First-principles data

Formula  Space group  Method  DOS within ~0.2 eV of E_F [states/eV per atom]  Mean Fermi velocity ⟨v_F⟩ [10⁵ m/s]  Spin polarisation in the vicinity of the Fermi level [%]  Highest spin moment of any atom [Bohr magnetons]  experiment
MnCo2Ge  Fm-3m  DFT-PBEsol  0.316  5.079  96.99  2.993  ordered moment 3.25 μB (for Mn, XMCD)